Computed values

Calculations on the (010) face of monoclinic YNbO₄ (yttrium niobate) (space group P2/c, No. 13) (10.8 Å film) with HSEsol yield a calculated smallest direct gap of 4.950 eV. Measurements on bulk YNbO4 (C2/c) find a band gap of 4.1 eV.
Calculations on the (010) surface of Ag2SnSe3 (space group Cmc21) (7.3 Å film) with DFT-HSE06 yield a calculated smallest direct gap of 1.631 eV.
Calculations on an orthorhombic Ag₂SnSTe₂(100) slab (space group Cmc2₁, No. 36) (19.9 Å film) with DFT-HSE06 yield a calculated smallest direct gap of 0.923 eV.
With DFT-HSE06, we obtain for a trigonal InB₂P₂As(11-20) slab (space group P3m1, No. 156) (5.2 Å film) a calculated smallest direct gap of 0.713 eV.
With DFT-HSE06, we obtain for the (10-11) surface of SrAs2O6 (space group P63/mcm) (5.9 Å film) a calculated smallest direct gap of 5.053 eV.
Calculations on a trigonal SrMg₂As₂(11-20) slab (space group P-3m1, No. 164) (13.2 Å film) with HISS yield a calculated smallest direct gap of 2.214 eV.
Calculations on a tetragonal Cs₂TiClBr₅(100) slab (space group I4mm, No. 107) (11.2 Å film) with HISS+SOC yield a calculated smallest direct gap of 3.139 eV.
Calculations on an orthorhombic InGa₂As₂Sb(100) slab (space group Imm2, No. 44) (6.3 Å film) with HSE03 yield a calculated smallest direct gap of 1.084 eV.
With DFT-HSE06, we obtain for a rhombohedral Pb₂STe(11-20) slab (space group R3m, No. 160) (10.6 Å film) a calculated smallest direct gap of 1.858 eV.
With BLYP, we obtain for BaMoO4 (space group P21/m) a calculated smallest direct gap of 4.260 eV. Experimentally, BaMoO4 (scheelite, I41/a) has an optical gap of 4.47 eV (powder, ball-milled 30 min at 850 rpm, crystallite size 27 nm, UV-Vis absorption).
With N12-SX, we obtain for a monoclinic Sc₄S₅Se(010) slab (space group C2/m, No. 12) (7.4 Å film) a calculated smallest direct gap of 2.466 eV.
With DFT-HSE06, we obtain for a hexagonal LiBaP(11-20) slab (space group P-6m2, No. 187) (8.7 Å film) a calculated smallest direct gap of 1.136 eV.
Calculations on a rhombohedral Pb₄SnSe₄Te(11-20) slab (space group R-3m, No. 166) (8.7 Å film) with DFT-HSE06 yield a calculated smallest direct gap of 1.502 eV. In the lab, bulk Pb4SnSe4Te (alloy, Fm-3m) shows a band gap of 0.14 eV (300 K, handbook value).
Calculations on a trigonal InAl₃As₃Sb(11-20) slab (space group P3m1, No. 156) (4.2 Å film) with GAM yield a calculated smallest direct gap of 1.973 eV.
Calculations on the (110) surface of Ra2PbTeO6 (space group Fm-3m) (12.3 Å film) with DFT-PBEsol (remark: doubtful: the cell isn't fully relaxed) yield a calculated smallest direct gap of 1.801 eV.
Calculations on a 2D slab of rhombohedral BSe (boron monoselenide) (space group R-3m, No. 166) (4 layers) with DFT (LDA) yield a calculated smallest direct gap of 2.717 eV.
Calculations on an orthorhombic ScIn₃AlN₅(100) slab (space group Imm2, No. 44) (3.4 Å film) with DFT-HSE06 yield a calculated smallest direct gap of 2.024 eV.
With r2SCAN+D3(BJ), we obtain for LiNbO2 (space group R3m) a calculated smallest direct gap of 1.896 eV.
With DFT-HSE06, we obtain for an orthorhombic TlPS₃(110) slab (space group Immm, No. 71) (20.5 Å film) a calculated smallest direct gap of 2.911 eV.
Calculations on a monoclinic CaBiO₂Cl(010) slab (space group P2₁/m, No. 11) (6.1 Å film) with DFT-HSE06 yield a calculated smallest direct gap of 4.368 eV.
With DFT-HSE06, we obtain for the (100) face of orthorhombic SrSeO₄ (strontium selenate) (space group Cmcm, No. 63) (11.2 Å film) a calculated smallest direct gap of 6.127 eV.
Calculations on rhombohedral CsLaSTe (space group R3m, No. 160) with TASK yield a calculated smallest direct gap of 3.401 eV.
Calculations on a hexagonal KAuCl₂(11-20) slab (space group P6₃/mmc, No. 194) (9.9 Å film) with DFT-HSE06 yield a calculated smallest direct gap of 4.829 eV.
Calculations on the (001) surface of BaZnCl4 (space group Pbcn) (3.4 Å film) with vdW-DF2 yield a calculated smallest direct gap of 4.117 eV.